{"formula": "In4AlAsP4", "sg": "R3m", "xc": "PET-MAD-S 1.6+D3(BJ) (machine-learned potential)", "lowest Γ-point phonon frequency excluding acoustic modes (imaginary reported as negative) [cm-1]": 36.33, "direction-averaged lattice contribution to the thermal conductivity at 300 K [W/(m·K)]": 22.64, "κ_lat ⊥ c at 300 K [W/(m·K)]": 26.22, "c-axis phonon thermal conductivity κph at T = 300 K [W/(m·K)]": 15.48, "direction-averaged lattice contribution to the thermal conductivity at 300 K with every element isotopically pure [W/(m·K)]": 22.70}
{"formula": "Sn4AsI2Br3", "sg": "C2/m", "xc": "r2SCAN", "volume per atom [Å³/atom]": 35.1}
{"formula": "PdAgO2", "sg": "Pmna", "xc": "r2SCAN", "ΔEf [eV/atom]": -0.38}
{"formula": "Li3MoSe3F3", "sg": "R3", "xc": "revTPSS", "remark": "doubtful: it includes the strain energy of another functional's geometry", "ΔEf [eV/atom]": -1.58}
{"formula": "MgSb2", "sg": "I4122", "xc": "HSE06", "volume per atom [Å³/atom]": 31.0}
{"formula": "Mn2Fe", "sg": "C2/c", "xc": "PBEsol", "bulk modulus [GPa]": 317}
{"formula": "CrMn2Ga", "sg": "Fm-3m", "xc": "PBEsol+DMFT", "computed electronic band gap [eV]": 0.00}
{"formula": "ScCoIr2B2", "sg": "Cccm", "xc": "PET-OMat-S (machine-learned potential)", "ΔEf [eV/atom]": -0.60}
{"formula": "τ-MnAl", "sg": "P4/mmm", "xc": "r2SCAN+rVV10", "magnetization M [μB/atom]": 1.34}
{"formula": "Sc2PBi", "sg": "P63/mmc", "case": "+0.5% biaxial strain in the (11-20) plane", "xc": "r2SCAN", "unit cell dimension a [Å]": 3.934, "cell parameter along the c axis [Å]": 13.64, "ρ [g/cm3]": 6.023, "average nearest-neighbor distance ⟨dNN⟩ [Å]": 2.759, "shortest Bi–neighbor distance in the first coordination shell [Å]": 3.007, "longest center-to-vertex distance in the Bi coordination polyhedron [Å]": 3.009}
{"formula": "Na3LuO3", "sg": "Pm-3m", "xc": "OFR2", "computed electronic band gap [eV]": 1.43}
{"formula": "rock-salt baria", "sg": "Fm-3m", "xc": "HSE06", "computed minimum direct energy gap [eV]": 3.193, "experiment": "smallest direct gap = 3.98 eV (NaCl type, single crystal, 2 K, direct gap at X point)"}
{"formula": "Rb2Li2Cd2Se3S", "sg": "C2", "xc": "r2SCAN", "unit cell dimension a [Å]": 6.090, "cell length b [Å]": 14.28, "cell parameter along the c axis [Å]": 6.091, "ρ [g/cm3]": 4.256, "average nearest-neighbor distance ⟨dNN⟩ [Å]": 2.797, "β (conventional cell) [°]": 90.20}
{"formula": "LuInO2F2", "sg": "Pc", "xc": "r2SCAN", "remark": "doubtful", "hole effective mass (harmonic mean over directions) [m_e]": 1.594}
{"formula": "ScCu4In", "sg": "F-43m", "xc": "LAK", "remark": "doubtful: it includes the strain energy of another functional's geometry", "ΔEf [eV/atom]": -0.24}
{"formula": "PtCu3", "sg": "Cmmm", "xc": "r2SCAN", "EPC constant λ": 0.119, "mean free path of electrons at 300 K [nm]": 32.86}
{"formula": "NbNi2Cu", "sg": "I4/mmm", "xc": "PBEsol", "volume per atom [Å³/atom]": 12.3}
{"formula": "Sc6Cr2InS3", "sg": "C2/m", "xc": "r2SCAN+SOC", "remark": "not the ground state", "density of states within about 0.4 eV of the Fermi energy [states/eV per atom]": 0.596, "largest local magnetic moment (spin contribution) [μB]": 3.993, "largest absolute orbital contribution to an atom's magnetic moment [μB]": 0.016}
{"formula": "KAgZn3S2O2", "sg": "Cm", "xc": "HSE06", "volume per atom [Å³/atom]": 17.2}
{"formula": "ScTi2Si2", "sg": "P4/mbm", "xc": "OFR2", "density of states within about 0.2 eV of the Fermi energy [states/eV per atom]": 1.049}
{"formula": "RbCu3O2", "sg": "P-3m1", "xc": "MACE-MPA-0 (machine-learned potential)", "lowest Γ-point phonon frequency excluding acoustic modes (imaginary reported as negative) [cm-1]": 26.94}
{"formula": "SrMgPO4F", "sg": "C2/c", "xc": "HSE06", "electron band mass [m_e]": 0.46}
{"formula": "ordered Sc0.75Al0.25N", "sg": "I4/mmm", "case": "at 2.5 GPa", "xc": "HSE06", "volume per atom [Å³/atom]": 10.6}
{"formula": "Ir6Zn3ZrAl2", "sg": "Immm", "xc": "BLYP", "ΔEf [eV/atom]": -0.78}
{"formula": "NaMgBN2", "sg": "I-4m2", "case": "-1.5% strain applied along the [001] axis", "xc": "r2SCAN", "static dielectric constant ε0": 5.7}
{"formula": "CaSn2Te3", "sg": "P-3m1", "xc": "PET-MAD-S 1.6 (machine-learned potential)", "remark": "without LO-TO splitting", "highest-frequency Γ mode without LO–TO splitting [cm-1]": 179}
{"formula": "SrMg2PtIn", "sg": "I4mm", "xc": "OFR2", "density of states within about 0.2 eV of the Fermi energy [states/eV per atom]": 0.524}
{"formula": "indium metal", "sg": "R-3m", "xc": "r2SCAN", "ρ [g/cm3]": 5.827, "average nearest-neighbor distance ⟨dNN⟩ [Å]": 2.900, "unit cell dimension a [Å]": 8.010, "cell parameter along the c axis [Å]": 21.20, "mean distance between the In site and its first-shell neighbors [Å]": 3.020, "experiment": "In (distorted ccp, I4/mmm): density = 7.31 g/cm³"}
{"formula": "HfPtGa", "sg": "P63/mmc", "xc": "BEEF-vdW", "density of states within about 0.2 eV of the Fermi energy [states/eV per atom]": 0.547}
{"formula": "MnNbAl", "sg": "P63/mmc", "xc": "LDA", "remark": "doubtful", "density of states within about 0.2 eV of the Fermi energy [states/eV per atom]": 0.838}
{"formula": "Cd2Ga2O5", "sg": "R3m", "xc": "HSE06", "computed electronic band gap [eV]": 1.47}
{"formula": "TiPd", "sg": "P4/nmm", "xc": "EAM (force field)", "volume per atom [Å³/atom]": 16.7, "experiment": "TiPd (Pm-3m): volume = 16.08 Å³/atom (diffraction)"}